| Compound | Space group | Case | measured | Functional | Result |
|---|---|---|---|---|---|
| Ag3Sb | #59 | - | volume = 19.03 Å³/atom (diffraction) | HISS+SOC | mean atomic volume 20 Å³ per atom |
| PtPd2 | Cmcm | on the lattice of PtNi2 | - | DFT-r2SCAN | mean NN distance 2.567 Å; mean bond length between the Pd site and its 12 nearest neighbours 2.590 Å |
| ordered Al0.5Ga0.5Sb | #160 | (1,1) superlattice | - | PET-MAD-S 1.6 (machine-learned potential) | Tr(κL)/3 at 300 K 39.12 W/(m K); in-plane (⊥ c) lattice thermal conductivity at 300 K 39.46 W/(m K); c-axis lattice thermal conductivity at 300 K 38.43 W/(m K); isotropic average of the lattice thermal conductivity tensor at 300 K in the absence of isotopic disorder 39.78 W/(m K) |
| ordered YInSe2.5S0.5 | #8 | - | - | r2SCAN+D3(BJ)-ATM | hole effective mass mh* harmonically averaged over directions 0.517 m_e; mixing enthalpy with respect to P3m1 YInSe3 and P3m1 YInS3 24.03 meV per atom |